Simulation summary

When LaBr3 (P63/m) is measured, the band gap is 5.9 eV. Within PBE, hexagonal lanthanum(III) bromide is found to have a calculated smallest direct gap of 2.913 eV.

lithium hydrogen sulfide (LiHS) (space group No. 54) was studied in HSE06@PBE, where its calculated smallest direct gap equals 4.589 eV.

Cs4ClBr3 (space group Cmmm) was studied in HSE06@PBE, where its calculated smallest direct gap equals 5.463 eV.

Cs2TiCl6 (space group Fm-3m) (at 6 GPa) was studied in PBE0, where its calculated smallest direct gap equals 4.247 eV.

When In0.5Ga1.5O3 (alloy, monoclinic beta-Ga2O3 type (dominant), C2/m) is measured, the band gap is 4.55 eV (film). Within PBEsol, InGa3O6 (space group R3) (-2.4% biaxial strain in the (0001) plane) is found to have a calculated smallest direct gap of 2.406 eV.

Within HSE06@PBE, a sheet of ordered W₀.₅Mo₀.₅S₂ is found to have a calculated smallest direct gap of 2.393 eV.

Ga2AlAs3 (space group P-4m2) (+4.5% biaxial strain in the (110) plane) was studied in r2SCAN0, where its calculated smallest direct gap equals 1.940 eV.

Experiment gives unstrained AlN (2H, P63mc) a band gap of 6.2 eV (direct). Within r2SCAN, wurtzite AlN (space group P63mc) (+3% biaxial strain in the (0001) plane) is found to have a calculated smallest direct gap of 4.248 eV.

Within HSE06@PBE, beryllium carbide (Be₂C) (space group No. 225) ((110)-plane biaxial strain: +0.8%) is found to have a calculated smallest direct gap of 4.903 eV.

Within LAK, ordered AlP₀.₂₅As₀.₇₅ (space group No. 8) (in the unit cell of Ga₄PAs₃) is found to have a calculated smallest direct gap of 2.421 eV.

ZnMgNI (space group No. 160) (at 8 GPa) was studied in PBE+D3 (remark: doubtful: the gap is so narrow that the bands may be crossed or inverted), where its calculated smallest direct gap equals 0.094 eV.

Within GW (G₀W₀@PBE), β-quartz beryllium fluoride is found to have a calculated smallest direct gap of 12.77 eV.

In experiments on K2SiF6 (Fm-3m), the optical gap is 9.6 eV (powder, 7.3 K, exciton peak in synchrotron VUV luminescence excitation spectrum). Within r2SCAN, hieratite (potassium fluorosilicate) is found to have a calculated smallest direct gap of 8.602 eV.

Within GW (G₀W₀@PBE), tetragonal PTO (space group No. 99) is found to have a calculated smallest direct gap of 3.905 eV.

Within PBEsol, aktashite (Hg₃Cu₆As₄S₁₂) (uniaxially strained by -1% along [0001]) is found to have a calculated smallest direct gap of 0.372 eV.

antiperovskite Ca₃NBi was studied in GW (G₀W₀@PBE), where its calculated smallest direct gap equals 0.835 eV.

Within HSE06@PBE, silver indium molybdate (AgInMo₂O₈) (space group No. 82) (at 10 GPa) is found to have a calculated smallest direct gap of 2.390 eV.

In the lab, KBr (Fm-3m) shows a band gap of 7.4 eV. Within SCAN, rock-salt potassium bromide (space group No. 225) is found to have a calculated smallest direct gap of 5.070 eV.

Experimentally, unstrained LaAlO3 (R-3c) has a band gap of 5.6 eV (single crystal, optical measurement). cubic LAO (space group No. 221) ((001)-plane biaxial strain: +1.5%) was studied in r2SCAN+D4, where its calculated smallest direct gap equals 3.925 eV.

FeSi-type cobalt monosilicide ((111)-plane biaxial strain: +1.6%) was studied in B3LYP (remark: doubtful: the step to a band edge, which was taken from another method's bands, may not hold here), where its calculated smallest direct gap equals 0.600 eV.

lead metagermanate (PbGeO₃) (space group No. 221) (uniaxially strained by +1% along [001]) was studied in HSE06, where its calculated smallest direct gap equals 2.882 eV.

Within PBE, ScGaSi₂O₇ (space group No. 5) is found to have a calculated smallest direct gap of 4.175 eV.

AlInPAs (space group No. 25) was studied in HSE06@PBE, where its calculated smallest direct gap equals 1.575 eV.

Within HSE06@PBE, hexagonal GeSb4Te7 (space group P-3m1) (+1% uniaxial strain along [0001]) (remark: doubtful: the step to a band edge, which was taken from another method's bands, may not hold here) is found to have a calculated smallest direct gap of 0.332 eV.

When YNbO4 (monoclinic fergusonite, C2/c) at ambient pressure is measured, the band gap is 4.55 eV (powder, UV-vis diffuse reflectance). YNbO4 (space group P-4m2) (at 5 GPa) was studied in HSE06@PBE, where its calculated smallest direct gap equals 4.161 eV.

Experimentally, unstrained SiC (3C, F-43m) has a smallest direct gap of 6.0 eV (298 K). 10H-silicon carbide (space group No. 156) (uniaxially strained by -1% along [1-100]) was studied in r2SCAN, where its calculated smallest direct gap equals 3.526 eV.

CrWO₆ (space group No. 11) ((001)-plane biaxial strain: +1%) was studied in LDA, where its calculated smallest direct gap equals 1.502 eV.

Experiment gives SrHfO3 (Pnma) a band gap of 6.1 eV (film, spectroscopic ellipsometry). tetragonal strontium hafnate (space group No. 140) was studied in PBE, where its calculated smallest direct gap equals 4.151 eV.

cesium silver antimony iodide (Cs₂AgSbI₆) (space group No. 225) was studied in PBE0@PBE, where its calculated smallest direct gap equals 2.631 eV.

Measurements on BP (F-43m) find a smallest direct gap of 4.25 eV (film, photo- and electroreflectance). Within GFN1-xTB (tight binding), c-boron phosphide (uniaxially strained by +3% along [111]) is found to have a calculated smallest direct gap of 2.478 eV.

Within GW (G₀W₀@PBE), SnSi₂Ge₃ (space group No. 44) is found to have a calculated smallest direct gap of 1.016 eV.

Within HSE06@PBE, GaInAl₂O₆ (space group No. 164) ((0001)-plane biaxial strain: -0.8%) is found to have a calculated smallest direct gap of 4.324 eV.